Computed values

compound	symmetry	case	theory	remark	result	lab value
HfVSe₂Te₂	P6̄m2, No. 187	-	rVV10	-	magnetic moment per atom 0.19 μ_B/atom	-
LaAgF₄	P4/mmm, No. 123	-	HSE06	-	V/N 16.3 Å3/atom	-
LaSc₂InN	P4/mmm, No. 123	-	PBEsol	-	bulk resistivity × MFP, basal plane 21.60 10⁻¹⁶ Ω m²; ρ × λ parallel to the c axis 20.21 10⁻¹⁶ Ω m²; isotropic Poisson ratio (VRH) 0.242; longitudinal wave speed c_L in a polycrystal 5.414 km s⁻¹; transverse sound velocity v_t of the polycrystalline aggregate 3.157 km s⁻¹; Debye temperature (elastic) 381.0 K	-
LiO (lithium peroxide)	P4₂/mnm, No. 136	-2% biaxial strain in the (001) plane	PBEsol	-	computed bandgap energy 3.11 eV	unstrained LiO (P63/mmc): optical gap = 3.0 eV (powder, 295 K, UV/Vis diffuse reflectance)
Ba₂Bi₂S₅	C2/m, No. 12	-	r2SCAN	-	formation energy per atom -1.30 eV per atom	-
SrPb₃O₄	Pm, No. 6	-	r²SCAN+rVV10	-	hole effective mass m_h* harmonically averaged over directions 0.975 m_e; maximum zone-centre phonon frequency ω_max of the modelled cell 420.3 cm^-1	-
LiAu₅Al	P4/mmm, No. 123	-	r2SCAN	-	formation energy per atom -0.35 eV per atom	-
CsAgSeF₆	P312, No. 149	-	PBEsol+D3(BJ)	-	V/N 20.2 Å3/atom	-
Rb2SrCdCl6	Fm-3m	-	PBEsol+D3(BJ)	-	elastic tensor component C44 1.44 GPa; isotropic Poisson ratio (VRH) 0.399	-
CsCl-type TiRu	-	-	MS0	-	V/N 14.5 Å3/atom	volume = 14.42 Å³/atom (diffraction)
Na₂CdSbH	P4/mmm, No. 123	-	PET-MAD-S 1.6 (machine-learned potential)	without LO-TO splitting	ω_max(Γ) 868 cm^-1	-
CaPt₃Al₂	P6/mmm, No. 191	-	r2SCAN	-	computed bandgap energy 0.00 eV	-
ordered CdS₀.₆Te₀.₄	I4̄m2, No. 119	-	rev-vdW-DF2	-	minimum optical phonon frequency ω_min at the Γ point (imaginary modes negative) 26.13 cm^-1	-
NaLaSnO4	P4/nmm	-	SOGGA11	-	computed bandgap energy 2.90 eV	-
Ba2MgCrO6	Fm-3m	-	r2SCAN	-	computed bandgap energy 0.70 eV	-
IrRhCdPb	F4̄3m, No. 216	-	LDA	-	formation energy per atom 0.17 eV per atom	-